{"formula": "Mn2FeSi", "sg": "F-43m", "case": "on the lattice of Mn2FeGe", "xc": "LDA", "remark": "doubtful", "magnetic moment [Bohr magnetons per atom]": 0.50}
{"formula": "KNa2TlBrCl3", "sg": "No. 6", "xc": "HSE03", "compression modulus [GPa]": 20}
{"formula": "MnCuZn6", "sg": "No. 123", "case": "biaxial ε∥ = +1%, (001) plane", "xc": "r²SCAN+rVV10", "cell volume per atom [Å^3/atom]": 13.4}
{"formula": "Si4C3Ge", "sg": "P-43m", "xc": "r2SCAN", "cell volume per atom [Å^3/atom]": 12.6}
{"formula": "Ag2InF5", "sg": "No. 71", "xc": "r2SCAN", "remark": "without LO-TO splitting", "highest phonon wavenumber at q = 0 (without LO–TO splitting) [cm⁻¹]": 573}
{"formula": "Ti4BO", "sg": "No. 10", "xc": "HSE06", "θD^el [K]": 546.6}
{"formula": "V2Au", "sg": "C2/m", "case": "-2.4% uniaxial strain along [001], other dimensions held", "xc": "PBEsol", "lowest Γ-point phonon frequency excluding acoustic modes (imaginary reported as negative) [cm⁻¹]": 104.7}
{"formula": "Ba3Sc2Cu2O5S2", "sg": "No. 139", "xc": "MACE-MPA-0 (machine-learned potential)", "compression modulus [GPa]": 82}
{"formula": "Al5N4As", "sg": "No. 44", "xc": "HISS", "cell volume per atom [Å^3/atom]": 11.9}
{"formula": "CsMg4SbBi2", "sg": "No. 123", "xc": "PBEsol", "lowest Γ-point phonon frequency excluding acoustic modes (imaginary reported as negative) [cm⁻¹]": 42.41}
{"formula": "Ag2AuTlTiO4", "sg": "No. 111", "xc": "HSE06", "density ρ [g/cc]": 6.556, "nearest-neighbor distance averaged over all atoms [Å]": 2.144, "cell length a [Å]": 5.711, "c-axis lattice parameter [Å]": 5.662, "mean O-site bond distance (CN = 4) [Å]": 2.210}
{"formula": "alpha-TeO2", "case": "uniaxially strained by +2.4% along [100]", "xc": "PBEsol", "cell volume per atom [Å^3/atom]": 14.6, "experiment": "unstrained TeO2 (P41212): volume = 14.70 Å³/atom (diffraction)"}
{"formula": "Cd2Zn2SeTe3", "sg": "No. 156", "xc": "PBEsol", "lowest Γ-point phonon frequency excluding acoustic modes (imaginary reported as negative) [cm⁻¹]": 26.01}
{"formula": "NbMo5", "sg": "No. 123", "xc": "PBEsol", "in-plane ρ0 × λ (⊥ c) [10⁻¹⁶ Ω m²]": 6.916, "c-axis resistivity scaling figure of merit (ρ0λ) [10⁻¹⁶ Ω m²]": 7.251, "Poisson's ratio νH in the Hill approximation": 0.308, "vL (polycrystal) [km/s]": 6.430, "transverse sound velocity vt of the polycrystalline aggregate [km/s]": 3.387, "θD^el [K]": 450.7}
{"formula": "HfSn2S4Se2", "sg": "No. 8", "case": "biaxial ε∥ = +2.4%, (001) plane", "xc": "rVV10", "energy relative to the unstrained structure [meV per atom]": 9.960, "avg. in-plane stress (+ = tension) [GPa]": 2.581}
{"formula": "Ba2CrO4", "sg": "No. 139", "xc": "SevenNet-l3i5 (machine-learned potential)", "lowest Γ-point phonon frequency excluding acoustic modes (imaginary reported as negative) [cm⁻¹]": -119.3}
{"formula": "LuScTi4Co6", "sg": "No. 139", "case": "at a pressure of 7.5 GPa", "xc": "PBEsol+SOC", "electronic density of states near the Fermi level (within about 0.4 eV) [states/eV per atom]": 0.947, "maximum site-projected spin moment [μ_B]": 0.571, "largest orbital moment magnitude on any atom [μ_B]": 0.028}
{"formula": "TaNbW8Mo2", "sg": "No. 2", "xc": "LDA", "electronic density of states near the Fermi level (within about 0.4 eV) [states/eV per atom]": 0.435}
{"formula": "Rh2CuGe", "sg": "P4/mmm", "xc": "r2SCAN", "electronic density of states near the Fermi level (within about 0.2 eV) [states/eV per atom]": 0.628, "average band velocity magnitude at EF [10⁵ m/s]": 2.931}
{"formula": "TaNi2B4", "sg": "Immm", "xc": "PET-OMat-S (machine-learned potential)", "compression modulus [GPa]": 266}
{"formula": "MgSiF6", "sg": "No. 148", "xc": "r2SCAN", "density ρ [g/cc]": 3.083, "nearest-neighbor distance averaged over all atoms [Å]": 1.726, "cell length a [Å]": 4.941, "c-axis lattice parameter [Å]": 12.72, "mean Mg-site bond distance (CN = 6) [Å]": 1.979}
{"formula": "Ti4ZrV3C4", "sg": "R3m", "xc": "r2SCAN", "formation enthalpy [eV/atom]": -0.63}
{"formula": "Mg3Ti4Al", "sg": "No. 123", "xc": "PBEsol", "formation enthalpy [eV/atom]": 0.14}
{"formula": "AgTaCu2", "sg": "No. 187", "xc": "PBEsol", "lowest Γ-point phonon frequency excluding acoustic modes (imaginary reported as negative) [cm⁻¹]": 56.69, "phonon-limited in-plane resistivity ρab at 300 K [μΩ·cm]": 21.34, "c-axis resistivity due to electron-phonon scattering at 300 K [μΩ·cm]": 36.31, "dimensionless electron–phonon coupling λel-ph": 0.823, "electron mean free path at 300 K [nm]": 4.607}
{"formula": "Na2AuPO4", "sg": "I-42m", "xc": "PBEsol", "harmonic mean of the directional hole effective masses [m_0]": 1.633}
{"formula": "InMnGaF6", "sg": "No. 149", "case": "biaxial ε∥ = +3%, (0001) plane", "xc": "PET-OMat-S (machine-learned potential)", "cell volume per atom [Å^3/atom]": 17.7}
{"formula": "MgAl2SnO6", "sg": "No. 146", "xc": "LDA", "calculated lowest direct band-gap energy E_dir [eV]": 3.432}
{"formula": "Sr8Pt2PdAu", "sg": "No. 2", "xc": "PBEsol", "average bond length from Au to its 6 closest atoms [Å]": 3.063}
{"formula": "AgNi2AlO4", "sg": "I-42m", "case": "+2.4% biaxial strain in the (110) plane, other dimensions held", "xc": "PBEsol", "maximum site-projected spin moment [μ_B]": 1.498, "energy relative to the unstrained structure [meV per atom]": 12.19, "avg. in-plane stress (+ = tension) [GPa]": 6.703}
{"formula": "FrAgCu2TeSe", "sg": "No. 8", "case": "superlattice with a 1 + 1 repeat", "xc": "PBEsol", "electron effective mass m* [m_0]": 0.43}
{"formula": "ZrGeO4", "sg": "No. 65", "case": "biaxial ε∥ = -1.5%, (001) plane", "xc": "DD-PBE0", "calculated E_gap [eV]": 3.64}
{"formula": "CaHfGeO5", "sg": "C2/c", "case": "+2% biaxial strain in the (001) plane", "xc": "PBEsol", "lowest Γ-point phonon frequency excluding acoustic modes (imaginary reported as negative) [cm⁻¹]": 29.96, "relative permittivity εr (electronic contribution, averaged over directions)": 3.830, "isotropically averaged refractive index n(λ → ∞)": 1.957}